Computed values

According to PBEsol, cubic Laves phase ScAl$_{2}$ (at a pressure of 9 GPa) has a density of states within about 0.2 eV of the Fermi level of 0.586 states/eV per atom and a melting point of 2070 K. As measured, ScAl2 (Fd-3m) at ambient pressure has a melting point of 1693 K.
According to r²SCAN+SOC, monoclinic Pb$_{3}$SnTi$_{2}$O$_{9}$ (Cm, No. 8) (-1% uniaxial deformation along [010]) has a hole mass (harmonic mean over directions) of 0.634 m_e, an energy relative to the unstrained cell of 0.301 meV/atom and a uniaxial stress, positive in tension of -0.954 GPa.
According to PBE, rhombohedral BiFe$_{2}$AlO$_{6}$ (R3, No. 146) ((0001) in-plane biaxial strain of -4.5%) has a lattice constant a of 5.018 Å, a lattice constant c of 14.99 Å, a density of 6.759 g/cm³, a mean distance to the nearest neighbour of 1.947 Å, a shortest distance from Al to its first shell of neighbours of 1.917 Å and a longest distance from Al to its first shell of neighbours of 1.917 Å.
According to r²SCAN+D3(BJ), tetragonal KIn$_{2}$CSb (P4mm, No. 99) ((001) in-plane biaxial strain of -1.5%) (remark: doubtful) has a density of states within about 0.2 eV of the Fermi level of 0.259 states/eV per atom.
At the revPBE level, cubic AgAl$_{3}$ (Pm-3m, No. 221) (fixed CuAl$_{3}$ cell) shows a calculated band gap of 0.00 eV.
According to HSEsol, w-InN has a calculated band gap of 0.65 eV. In experiments on it, the band gap is 0.7 eV (photoluminescence).
According to PBE+D3, cubic AuIn (Pm-3m, No. 221) (remark: doubtful) has a mean Fermi velocity of 10.09 10⁵ m/s.
According to PBE, tetragonal TaNb$_{2}$MoCo$_{8}$ (P-4m2, No. 115) has a density of states within about 0.4 eV of the Fermi level of 1.547 states/eV per atom, a spin polarisation near the Fermi level of -13.46 % and a largest spin moment on one atom of 0.585 μB.
According to r²SCAN+D3(BJ), monoclinic TaSnS$_{4}$ (P2/m, No. 10) has a density of states at the Fermi level of 0.469 states/eV per atom.
According to MACE-MPA-0 (machine-learned potential), orthorhombic La$_{2}$AlTaO$_{7}$ (Cmmm, No. 65) has a volume of 14.5 Å³/atom.
According to rSCAN, RhNiCu (I4mm) (+2% biaxial strain in the (001) plane, other dimensions held) has a magnetic moment of 0.55 μB/atom.
At the PBE level, Li6CTe (P-6m2) shows a density of states within about 0.2 eV of the Fermi level of 0.105 states/eV per atom.
At the PBEsol level, monoclinic ZrTi$_{2}$NbN$_{4}$ (P2/m, No. 10) shows a density of states within about 0.2 eV of the Fermi level of 0.412 states/eV per atom.
According to PET-OMat-S (machine-learned potential), orthorhombic TiNbRu$_{4}$Al$_{2}$ (Pmm2, No. 25) has a volume of 14.9 Å³/atom.
At the r²SCAN level, rhombohedral ZrRuN$_{2}$ (R-3m, No. 166) (-3% uniaxial deformation along [11-20]) shows a calculated smallest direct gap of 0.917 eV.
According to LDA, orthorhombic NiFe (Pmmn, No. 59) ((001) in-plane biaxial strain of +2%) has a magnetic moment of 1.57 μB/atom. When unstrained NiFe (alloy, Fm-3m) is measured, the saturation moment per atom is 1.64 μB (magnetic induction).
At the PW91 level, trigonal AuBiTe$_{2}$ (P3m1, No. 156) (remark: doubtful: it includes the strain energy of another functional's geometry) shows a formation energy of -0.01 eV/atom.
According to LAK, orthorhombic ordered W$_{0.5}$Mo$_{0.5}$N (Pmma, No. 51) has a density of states within about 0.2 eV of the Fermi level of 0.405 states/eV per atom.
At the LDA level, tetragonal LiAlI$_{4}$ (I4$_{1}$md, No. 109) (remark: doubtful: it includes the strain energy of another functional's geometry) shows a formation energy of -1.17 eV/atom.
According to HSE06, monoclinic ordered GaP$_{0.75}$As$_{0.25}$ (Cm, No. 8) has a calculated smallest direct gap of 2.060 eV.
According to LDA, hexagonal TiAl (P-6m2, No. 187) has a volume of 15.7 Å³/atom.
According to r²SCAN, rhombohedral ordered Sn$_{1.5}$Ge$_{1.5}$As$_{4}$ (R3, No. 146) (-3% uniaxial deformation along [0001]) has an energy relative to the unstrained cell of 6.529 meV/atom and a uniaxial stress, positive in tension of -2.712 GPa.
At the PBE level, CdZn2S3 (P3m1) (-1.6% biaxial strain in the (0001) plane) shows a hole mass (harmonic mean over directions) of 0.501 m_e.
According to PET-OMAD-S (machine-learned potential), orthorhombic ordered Sc$_{0.875}$Al$_{0.125}$N (Cmmm, No. 65) has a volume of 10.8 Å³/atom.
At the LDA level, monoclinic Ge$_{9}$C (Cm, No. 8) ((010) in-plane biaxial strain of +3%) shows a density of states within about 0.2 eV of the Fermi level of 0.077 states/eV per atom.
According to PET-OMat-S (machine-learned potential), HfZr3N4 (P-6m2) (-2.25% biaxial strain in the (0001) plane) has an energy relative to the unstrained cell of 20.86 meV/atom and a mean in-plane stress, positive in tension of -12.55 GPa.
At the PET-OMat-S (machine-learned potential) level, B1 PbS (uniaxial strain ∥ [001]: +1.5%, transverse dimensions constant) (remark: without LO-TO splitting) shows a highest zone-center phonon of 39 cm-1. Experiment gives unstrained PbS (Fm-3m) a highest zone-centre phonon of 65 cm⁻¹ (at 300 K).
At the PBE level, monoclinic Ni$_{4}$Ag$_{3}$In$_{3}$ (P2/m, No. 10) ((100) in-plane biaxial strain of +0.75%) shows a volume of 17.5 Å³/atom.
According to r²SCAN, rhombohedral TaNbVC$_{2}$ (R3m, No. 160) (+0.75% uniaxial deformation along [0001]) has a volume of 12.0 Å³/atom.
According to PET-OMat-S (machine-learned potential), rhombohedral Cd$_{2}$HfGeO$_{6}$ (R3, No. 146) has a volume of 11.8 Å³/atom.
According to GFN1-xTB (tight binding), rhombohedral ordered In$_{0.25}$Ga$_{0.75}$P (R3m, No. 160) (+1.2% uniaxial deformation along [1-100]) has a volume of 23.3 Å³/atom.
At the PET-OMAD-S (machine-learned potential) level, rhombohedral ordered Si$_{0.5}$Ge$_{0.2}$Sn$_{0.3}$ (R3m, No. 160) (remark: without LO-TO splitting) shows a highest zone-center phonon of 465 cm-1.